Crystal & Symmetry & Case & Theory & Volume [Å3/atom] & experiment \\
\hline
Cs2PtC2 & P-3m1 & - & DFT-LDA & 27 & volume = 28.71 Å³/atom (diffraction) \\
MgZnSiO$_4$ & #12 & -1% uniaxial strain along [010] & DFT (PBE) & 11 & - \\
Fe3Co2 & Fmmm & +1% biaxial strain in the (100) plane & MACE-MPA-0 (machine-learned potential) & 12 & - \\
AgNO3 & R3m & - & DFT (PBEsol) & 12 & AgNO3 (Pbca): volume = 12.97 Å³/atom (diffraction) \\
PdRuCo$_8$ & #10 & -1% biaxial strain in the (010) plane & MACE-MPA-0 (machine-learned potential) & 12 & - \\
FeCo$_2$Ni & #123 & +0.5% biaxial strain in the (100) plane & EAM (force field) & 11 & - \\
ThAu & #63 & - & AM05 & 25 & - \\
zinc-blende SnGe & - & - & PET-OMat-S (machine-learned potential) & 30 & - \\
Mg$_6$S$_3$Te$_2$Se & #157 & - & PET-OMAD-S (machine-learned potential) & 26 & - \\
Ba$_2$ZrHfO$_6$ & #225 & - & DFT (PBE) & 15 & - \\
BaCuO2 & Cmmm & - & MACE-MPA-0 (machine-learned potential) & 16 & - \\
Mn$_2$CoNi & #123 & - & DFT (PBEsol) & 12 & - \\
10H-ZnS & - & started as P63mc & DFT-LDA & 19 & volume = 19.76 Å³/atom (10-layer polytype, diffraction) \\
Mg$_2$SSe & #115 & - & PET-OMAD-S (machine-learned potential) & 24 & - \\
beta′-TaRu & - & at 3 GPa & LAK & 16 & TaRu (P4/mmm) at ambient pressure: volume = 15.37 Å³/atom (diffraction) \\
Ga-I & - & +2% uniaxial strain along [010] & DFT-LDA & 19 & unstrained Ga (Cmce): volume = 19.47 Å³/atom (diffraction) \\
ZrNbCSi & #160 & - & DFT (PBE) & 15 & - \\
rock-salt RbF & - & - & PBE+D3(BJ) & 23 & volume = 22.43 Å³/atom (diffraction) \\
Sr2RuTaO6 & P4/mmm & +1.6% biaxial strain in the (001) plane & SevenNet-0 (machine-learned potential) & 13 & - \\
Li$_2$CoGeO$_4$ & #10 & - & DFT (PBEsol) & 9 & - \\
In$_3$PAs$_2$ & #156 & - & DFT (r2SCAN) & 28 & - \\
delta-WN & P-6m2 & - & DFT-LDA & 10 & volume = 10.23 Å³/atom (diffraction) \\
Fe$_3$Co$_2$Ni & #65 & -3% uniaxial strain along [100] & DFT (PBEsol) & 11 & - \\
2H-CuScO$_2$ & #194 & - & PET-OMat-S (machine-learned potential) & 13 & volume = 12.78 Å³/atom (11 K, diffraction) \\